Computed values

Formula & Symmetry & Case & Method & Calculated band gap [eV] & experimental value \\
\hline
post-perovskite CaSnO$_3$ & - & - & TPSS & 2.87 & CaSnO3 (Pnma): band gap = 4.4 eV (powder, diffuse reflectance) \\
ordered Zn$_{0.5}$Cd$_{0.5}$SbP & Pm & 2 + 2 superlattice & PBEsol & 0.00 & - \\
TaNbAu8Ag2 & P4/mmm & 1 + 1 superlattice & AM05 & 0.00 & - \\
GaBiS & C2/m & - & HSEsol & 0.68 & - \\
ordered Ba$_{0.5}$Sr$_{0.5}$AuAs & P$\bar{3}$m1 & 1 + 1 superlattice & LDA & 0.00 & - \\
TaTi & P$\bar{3}$m1 & 2 + 2 superlattice & revTPSS & 0.00 & - \\
wurtzite GaP & P63mc & - & HSE06 & 2.26 & GaP (P63mc): band gap = 2.19 eV (nanostructure, film, 10 K, photoluminescence excitation) \\
Ti$_2$RuIr & Fm$\bar{3}$m & - & optB88-vdW & 0.00 & - \\
Ti2MgZnGa2 & P-3m1 & 2 + 2 superlattice & r²SCAN+D3(BJ)-ATM & 0.00 & - \\
NaLiPbGeBr$_3$Cl$_3$ & R3 & 1 + 1 superlattice & rSCAN & 3.68 & - \\
scheelite-type CaSeO$_4$ & - & - & PBEsol & 3.39 & - \\
wurtzite InAs & P63mc & - & LDA & 0.00 & InAs (wurtzite, P63mc): band gap = 0.48 eV (nanostructure, 10 K, polarized photocurrent spectroscopy) \\
MoCrNi & Imma & - & r2SCAN & 0.00 & - \\
SnZnS$_2$ & - & nanosheet, two layers, parallel, S over S & HISS & 0.00 & - \\
ordered Sn$_{0.5}$Ge$_{0.5}$Se$_2$ & I$\bar{4}$ & 1 + 1 superlattice & vdW-DF-cx & 1.40 & - \\
beta-RbCuC$_2$ & - & - & HSE06 & 3.03 & - \\